When a neutral H interstitial in CaCr2Se4 [P2/m] (28-atom cell) is calculated with B3PW91, the theoretical maximum gap around the Fermi energy is 0.784 eV, the M$_{tot}$ per cell is 25 μ_B and the largest on-site spin moment is 3.413 μ_B. We ran PBEsol+D3(BJ) on a Sn$_{\mathrm{P}}$ center (site 3 of 3) in rhombohedral indium gallium phosphide (In$_6$GaP$_7$) [No. 146] (1 in every 14 substituted) and found that its theoretical maximum gap around the Fermi energy is 0.352 eV and its theoretical energy gap between occupied and unoccupied states is 0.000 eV. We ran evGW0@r²SCAN on a Cd$_{\mathrm{Zn}}$ center (site 1 of 2) in orthorhombic ordered Mg$_{0.2}$Zn$_{0.8}$O [No. 71] (1 in every 20 substituted) and found that its theoretical maximum gap around the Fermi energy is 3.326 eV and its theoretical energy gap between occupied and unoccupied states is 3.326 eV. Experimentally, Mg0.2Zn0.8O (alloy, wurtzite, P63mc) has an optical gap of 3.75 eV (film, 300 K, nominal composition, Mg fraction 0.1725 by EDX, Tauc plot of absorption). When a Ge$_{\mathrm{P}}$ center in trigonal ordered Ga$_{0.5}$Al$_{0.5}$P$_{0.5}$As$_{0.5}$ [No. 156] (1 in every 9 substituted) is calculated with sX-LDA, the theoretical maximum gap around the Fermi energy is 1.302 eV and the largest on-site spin moment is 0.089 μ_B. When a Ba$_{\mathrm{Rb}}$ center in monoclinic cesium rubidium gold phosphide (CsRbAuP) [No. 11] (1 in every 8 substituted) is calculated with GGA-PBEsol, the theoretical maximum gap around the Fermi energy is 0.587 eV and the theoretical energy gap between occupied and unoccupied states is 0.000 eV. We ran Hartree-Fock+SOC on KNbO3 [Fd-3m] and found that its theoretical maximum gap around the Fermi energy is 12.28 eV and its theoretical energy gap between occupied and unoccupied states is 12.28 eV. When monoclinic strontium scandium niobium oxide (Sr$_2$ScNbO$_6$) [No. 12] is calculated with DSH, the theoretical maximum gap around the Fermi energy is 5.745 eV and the theoretical energy gap between occupied and unoccupied states is 5.745 eV. When an Au$_{\mathrm{Ag}}$ center (site 2 of 4) in triclinic silver vanadium oxide (AgVO$_3$) [No. 1] (1 in every 8 substituted) is calculated with HSE, the theoretical maximum gap around the Fermi energy is 2.508 eV and the theoretical energy gap between occupied and unoccupied states is 2.508 eV. When Zr substituting for Nb in CsNbCl6 [R-3m] (1 in 4) is calculated with HSE, the theoretical maximum gap around the Fermi energy is 2.763 eV, the M$_{tot}$ per cell is 1 μ_B and the largest on-site spin moment is 0.109 μ_B. We ran HSE on a neutral Zn vacancy (site 3 of 3) in KNaZn3O4 [Cm] (27-atom cell) and found that its theoretical maximum gap around the Fermi energy is 1.668 eV, its theoretical energy gap between occupied and unoccupied states is 0.199 eV, its M$_{tot}$ per cell is 2 μ_B and its largest on-site spin moment is 0.800 μ_B. When Nb substituting for Ta in Ca2Ta2O7 [C2/m] (1 in 6) is calculated with GW (G₀W₀@PBEsol), the theoretical maximum gap around the Fermi energy is 6.263 eV and the theoretical energy gap between occupied and unoccupied states is 6.263 eV. We ran optB88-vdW on monoclinic Pb$_5$Sn$_2$Se$_2$Te$_5$ [No. 8] (remark: doubtful: the cell may not be fully relaxed) and found that its theoretical maximum gap around the Fermi energy is 0.459 eV and its theoretical energy gap between occupied and unoccupied states is 0.459 eV. We ran SCAN on a v$_{\mathrm{Pb}}$ (q = 0) center (site 2 of 2) in orthorhombic magnesium lead sulfide (MgPb$_4$S$_5$) [No. 71] (simulation box of 30 atoms) and found that its theoretical maximum gap around the Fermi energy is 1.040 eV and its theoretical energy gap between occupied and unoccupied states is 0.000 eV. When orthorhombic K$_2$CrOF$_5$ [No. 63] is calculated with HSE, the theoretical maximum gap around the Fermi energy is 4.111 eV, the theoretical energy gap between occupied and unoccupied states is 4.111 eV and the largest on-site spin moment is 0.991 μ_B. We ran HSE on a v$_{\mathrm{Cr}}$ (q = 0) center in rhombohedral potassium lead chromium oxide (K$_2$PbCr$_2$O$_8$) [No. 166] (simulation box of 26 atoms) and found that its theoretical maximum gap around the Fermi energy is 3.015 eV and its theoretical energy gap between occupied and unoccupied states is 3.015 eV. We ran B3LYP on trigonal Li$_2$BaMnV$_2$O$_8$ [No. 147] and found that its theoretical maximum gap around the Fermi energy is 3.526 eV, its theoretical energy gap between occupied and unoccupied states is 3.526 eV and its largest on-site spin moment is 4.344 μ_B. We ran r²SCAN+rVV10 on Cu substituting for Zn (site 1 of 3) in MgZnSSe [Cm] (1 in 9) and found that its theoretical maximum gap around the Fermi energy is 2.130 eV and its theoretical energy gap between occupied and unoccupied states is 0.000 eV. When triclinic Pb$_3$CdSSe$_3$ [No. 1] is calculated with HSE, the theoretical maximum gap around the Fermi energy is 1.247 eV and the theoretical energy gap between occupied and unoccupied states is 1.247 eV. We ran r²SCAN+D3(BJ)-ATM on an Al$_{\mathrm{Zn}}$ center (next to 4 Te) in tetragonal ordered ZnS$_{0.2}$Se$_{0.4}$Te$_{0.4}$ [No. 119] (1 in every 15 substituted) and found that its theoretical maximum gap around the Fermi energy is 1.734 eV and its theoretical energy gap between occupied and unoccupied states is 0.000 eV. When a neutral Ag vacancy in Rb2AgBr3 [Pnma] (48-atom cell) is calculated with PBE0 (remark: doubtful: the k-mesh, or the interpolation on it, may be too coarse), the theoretical maximum gap around the Fermi energy is 4.212 eV. When a Ta$_{\mathrm{W}}$ center in orthorhombic magnesium tungsten nitride (Mg$_3$WN$_4$) [No. 31] (1 in every 4 substituted) is calculated with AK13, the theoretical maximum gap around the Fermi energy is 3.987 eV and the theoretical energy gap between occupied and unoccupied states is 0.000 eV. We ran HLE16 on a v$_{\mathrm{Ni}}$ (q = 0) center in rhombohedral nickel zirconium fluoride (NiZrF$_6$) [No. 148] (simulation box of 32 atoms) and found that its theoretical maximum gap around the Fermi energy is 3.534 eV and its theoretical energy gap between occupied and unoccupied states is 0.000 eV. When rhombohedral thallium indium bismuth bromide (Tl$_2$InBiBr$_6$) [No. 146] is calculated with HSE, the theoretical maximum gap around the Fermi energy is 1.863 eV and the theoretical energy gap between occupied and unoccupied states is 1.863 eV. When a Se$_{\mathrm{O}}$ center (5-fold site) in orthorhombic BaPbO$_3$ (1 in every 18 substituted) is calculated with HSE, the theoretical maximum gap around the Fermi energy is 0.576 eV and the theoretical energy gap between occupied and unoccupied states is 0.576 eV. We ran HSE on trigonal calcium copper zinc phosphide (Ca$_3$Cu$_2$Zn$_2$P$_4$) [No. 164] and found that its theoretical maximum gap around the Fermi energy is 0.685 eV and its theoretical energy gap between occupied and unoccupied states is 0.685 eV. We ran HSE on Ga substituting for In in BaInSnH [P3m1] (16.7% Ga) and found that its theoretical maximum gap around the Fermi energy is 0.714 eV and its theoretical energy gap between occupied and unoccupied states is 0.714 eV. When trigonal K$_2$Pb$_2$Ge$_2$O$_7$ [No. 147] is calculated with r²SCAN+D3(BJ), the theoretical maximum gap around the Fermi energy is 3.562 eV and the theoretical energy gap between occupied and unoccupied states is 3.562 eV. We ran HSE03 on a P$_{\mathrm{N}}$ center in trigonal calcium magnesium nitride (CaMg$_2$N$_2$) [No. 164] (1 in every 18 substituted) and found that its theoretical maximum gap around the Fermi energy is 2.733 eV and its theoretical energy gap between occupied and unoccupied states is 2.733 eV. In experiments on undoped CaMg2N2 (trigonal P-3m1), the band gap is 3.2 eV (powder, 300 K, diffuse reflectance). We ran DD-r²SCANH on α-LiMgN [No. 216] and found that its theoretical maximum gap around the Fermi energy is 4.433 eV and its theoretical energy gap between occupied and unoccupied states is 4.433 eV. Measurements on LiMgN (alloy, Fm-3m) find a band gap of 3.2 eV (photoacoustic spectroscopy). When a Ga$_{\mathrm{B}}$ center in cubic BN [No. 216] (1 in every 27 substituted) is calculated with HSE, the theoretical maximum gap around the Fermi energy is 5.636 eV and the theoretical energy gap between occupied and unoccupied states is 5.636 eV. As measured, undoped BN (zincblende, F-43m) has a band gap of 6.4 eV (300 K). We ran HSE on a v$_{\mathrm{Se}}$ (q = 0) center in monoclinic silver mercury selenide (Ag$_2$HgSe$_2$) [No. 12] (simulation box of 35 atoms) and found that its theoretical maximum gap around the Fermi energy is 1.688 eV and its theoretical energy gap between occupied and unoccupied states is 1.688 eV. When a Xe$_{\mathrm{i}}$ (q = 0) center in rock salt KBr (simulation box of 54 atoms) is calculated with DD-RSH-CAM, the theoretical maximum gap around the Fermi energy is 6.767 eV and the theoretical energy gap between occupied and unoccupied states is 6.767 eV. When undoped KBr (Fm-3m) is measured, the band gap is 7.4 eV.